{"compound": "CoCuO4", "space_group": "#38", "method": "LDA", "volume [Å³ per atom]": 8.6}
{"compound": "ZrIr4Ga", "space_group": "F-43m", "method": "LDA", "density of states within about 0.2 eV of the Fermi level [states/eV per atom]": 0.969}
{"compound": "NaLiS2", "space_group": "#194", "method": "WC", "theoretical band gap [eV]": 0.84}
{"compound": "RuCo2NiSi8", "space_group": "#12", "system": "under biaxial strain of -1% in the (010) plane", "method": "revPBE", "theoretical band gap [eV]": 0.00}
{"compound": "Li4Mg2SiGeO8", "space_group": "Pm", "method": "PBEsol", "volume [Å³ per atom]": 10.5}
{"compound": "MoIr", "space_group": "#166", "system": "+4.5% (0001) biaxial strain, out-of-plane dimension fixed", "method": "PBEsol", "mean distance to the nearest neighbour [Å]": 2.798, "shortest distance from Ir to its first shell of neighbours [Å]": 2.798, "longest distance from Ir to its first shell of neighbours [Å]": 2.855}
{"compound": "CaMnGeO4", "space_group": "Pnma", "method": "PBE+U", "net magnetic moment [μB per atom]": 0.00}
{"compound": "BiSbSeTe2", "space_group": "#12", "system": "under biaxial strain of -1.5% in the (100) plane", "method": "HSE06", "theoretical band gap [eV]": 0.30}
{"compound": "Ge5SiN8", "space_group": "#82", "method": "PBEsol", "lowest optical phonon at the zone centre (negative if imaginary) [cm⁻¹]": 152.9, "mean electronic relative permittivity": 5.597, "long-wavelength refractive index (mean over directions)": 2.366, "birefringence (extraordinary less ordinary index)": -0.003}
{"compound": "PbSi2Ge3", "space_group": "#8", "method": "PBE", "remark": "without LO-TO splitting", "highest zone-center phonon frequency [cm⁻¹]": 372}
{"compound": "Ir2PtNiSi4", "space_group": "#6", "method": "PBEsol", "theoretical band gap [eV]": 0.00}
{"compound": "In3GaP4", "space_group": "P-43m", "method": "PET-OMAD-S (machine-learned potential)", "formation energy [eV per atom]": -0.24}
{"compound": "2H-AgGaO2", "system": "under biaxial strain of -3.6% in the (0001) plane", "method": "PBE", "lattice constant a [Å]": 2.929, "lattice constant c [Å]": 12.68, "density [g/cm³]": 7.385, "mean distance to the nearest neighbour [Å]": 2.024, "shortest distance from Ag to its first shell of neighbours [Å]": 2.119, "longest distance from Ag to its first shell of neighbours [Å]": 2.119}
{"compound": "Ta2As3P", "space_group": "#8", "system": "-1% axial strain in the [001] direction", "method": "PET-OMat-S (machine-learned potential)", "lowest optical phonon at the zone centre (negative if imaginary) [cm⁻¹]": 108.9}
{"compound": "YAlGa4N6", "space_group": "#8", "method": "SevenNet-l3i5 (machine-learned potential)", "shear modulus (Hill average) [GPa]": 69.95, "Young's modulus (Hill average) [GPa]": 182.2, "Poisson's ratio (Hill average)": 0.302, "longitudinal speed of sound in a polycrystal [km/s]": 6.820, "transverse speed of sound in a polycrystal [km/s]": 3.631, "elastic Debye temperature [K]": 520.6}
{"compound": "Cd4Zn2SSe5", "space_group": "#156", "method": "MACE-MPA-0 (machine-learned potential)", "lowest optical phonon at the zone centre (negative if imaginary) [cm⁻¹]": 22.16}
{"compound": "Zn2Ge2AsP3", "space_group": "#5", "system": "at a pressure of 1.5 GPa", "method": "PBE+D3", "remark": "doubtful", "mean electron effective mass [electron masses]": 0.23}
{"compound": "BaPbNiO3", "space_group": "#44", "system": "at a pressure of 2.5 GPa", "method": "PET-MAD-S 1.6 (machine-learned potential)", "volume [Å³ per atom]": 15.3}
{"compound": "Al2AsSb", "space_group": "P-4m2", "method": "PBEsol", "elastic constant C13 [GPa]": 46.33, "elastic constant C33 [GPa]": 92.43, "elastic constant C44 [GPa]": 42.71, "Poisson's ratio (Hill average)": 0.270, "Vickers hardness (empirical estimate) [GPa]": 5.071, "longitudinal speed of sound in a polycrystal [km/s]": 5.149}
{"compound": "InGaAlN3", "space_group": "#156", "system": "under biaxial strain of +0.75% in the (0001) plane", "method": "r2SCAN", "mean electron effective mass [electron masses]": 0.18}
{"compound": "rock-salt PbTe", "method": "PET-MAD-S 1.6 (machine-learned potential)", "volume [Å³ per atom]": 35.1, "lab value": "volume = 33.60 Å³/atom (diffraction)"}
{"compound": "HfZrSe4", "space_group": "I-4m2", "system": "at 4.5 GPa", "method": "MACE-MPA-0 (machine-learned potential)", "remark": "without LO-TO splitting", "highest zone-center phonon frequency [cm⁻¹]": 160}
{"compound": "vacancy-ordered double perovskite Cs2PtI6", "system": "under biaxial strain of +1.6% in the (111) plane", "method": "r2SCAN+rVV10", "mean electron effective mass [electron masses]": 0.37}
{"compound": "Ag3Cu3Sn2", "space_group": "#25", "method": "PBE", "density of states within about 0.2 eV of the Fermi level [states/eV per atom]": 0.286}
{"compound": "Sr5Si3", "space_group": "#140", "method": "MACE-MPA-0 (machine-learned potential)", "volume [Å³ per atom]": 32.1, "lab value": "volume = 32.17 Å³/atom (298 K, diffraction)"}
{"compound": "Mg3N2O8", "space_group": "#14", "system": "+1% axial strain in the [001] direction", "method": "PBE+D3", "mean electron effective mass [electron masses]": 0.49}
{"compound": "Ta2Co", "space_group": "#140", "system": "under biaxial strain of -2% in the (001) plane", "method": "PBE", "strain normal to the (001) plane [%]": 1.588}
{"compound": "sigma-Ni2P2O7", "method": "r2SCAN", "largest spin moment on one atom [μB]": 1.730}
{"compound": "Ba2LaNbO6", "space_group": "C2/m", "system": "-2.4% biaxial strain in the (010) plane, other dimensions held", "method": "PBEsol", "mean electron effective mass [electron masses]": 0.76}
{"compound": "Cd2SSe", "space_group": "#156", "method": "PBE", "density [g/cm³]": 5.035, "mean distance to the nearest neighbour [Å]": 2.593, "lattice constant a [Å]": 4.279, "lattice constant c [Å]": 6.987, "mean distance from the Cd site to its 4 nearest neighbours [Å]": 2.621}
{"compound": "WMo3Se8", "space_group": "#25", "method": "LDA", "remark": "doubtful: it includes the strain energy of another functional's geometry", "formation energy [eV per atom]": -0.69}
{"compound": "InGa5N6", "space_group": "#157", "system": "under biaxial strain of -2% in the (10-10) plane", "method": "PBEsol", "hole mass (harmonic mean over directions) [m_e]": 0.398, "energy relative to the unstrained cell [meV/atom]": 10.68, "mean in-plane stress, positive in tension [GPa]": -7.028}